Calculated properties

AlSi2NbO8 (I-4m2) | DFT-PBEsol | average volume per atom: 9.7 Å³ per atom
SiO2 (silica) (C2) | PBE+D3 | average volume per atom: 14.4 Å³ per atom; vs measured: SiO2 (P3221): volume = 12.55 Å³/atom (diffraction)
FeCo2Ni4Au (Pmm2), under biaxial strain of -1% in the (100) plane | EAM (force field) | average volume per atom: 11.7 Å³ per atom
Sb2Te3 (R-3m), -2% biaxial strain in the (0001) plane | optB88-vdW | average volume per atom: 33.8 Å³ per atom; vs measured: unstrained Sb2Te3 (R-3m): volume = 31.97 Å³/atom (302 K, diffraction)
Eu4Pd8Cu4C (P4/mmm) | PBE+U | average volume per atom: 17.7 Å³ per atom
rock-salt strontium selenide | DFT-r2SCAN | average volume per atom: 30.9 Å³ per atom; vs measured: volume = 30.23 Å³/atom (diffraction)
Sn (tin) (Pm-3m), at a pressure of 0.5 GPa | PET-MAD-S 1.6 (machine-learned potential) | average volume per atom: 28.3 Å³ per atom; vs measured: Sn (I41/amd) at ambient pressure: volume = 27.05 Å³/atom (diffraction)
AuCu6 (R-3m), [0001] axis strained uniaxially by -1.5% | GFN1-xTB (tight binding) | average volume per atom: 14.9 Å³ per atom
GaAl2N3 (Immm) | DFT-PBEsol | average volume per atom: 8.7 Å³ per atom
CsPbBr2Cl (P4/mmm) | DFT (LDA) | average volume per atom: 37.0 Å³ per atom
L12 ScPt3 (Pm-3m) | DFT-r2SCAN | average volume per atom: 15.8 Å³ per atom; vs measured: volume = 15.45 Å³/atom (diffraction)
FeAg (R-3m), under biaxial strain of +0.8% in the (10-10) plane | EAM (force field) | average volume per atom: 15.0 Å³ per atom
RuCoIrSi6 (Imm2) | DFT-PBE | average volume per atom: 14.3 Å³ per atom
Pd2Si (P-62m), -3% biaxial strain in the (0001) plane | DFT-r2SCAN | average volume per atom: 13.9 Å³ per atom; vs measured: unstrained Pd2Si (P-62m): volume = 13.94 Å³/atom (diffraction)
CuAgCl2 (P-4m2) | DFT-PBEsol | average volume per atom: 21.6 Å³ per atom
ZnSiO3 (C2/m) | CHGNet 0.3.0 (machine-learned potential) | average volume per atom: 9.8 Å³ per atom; vs measured: ZnSiO3 (C2/c): volume = 11.05 Å³/atom (diffraction)